DFT results

| Compound | Symmetry | Functional | Result | expt. |
|---|---|---|---|---|
| Sb2Se2Te | R-3m | r²SCAN+rVV10 | volume per atom 29 A^3/atom | Sb2Se2Te (R3m): volume 28.79 Å³/atom (diffraction) |
| S3SbSc3 | I4132 | r2SCAN | heat of formation -1.8 eV atom⁻¹ | - |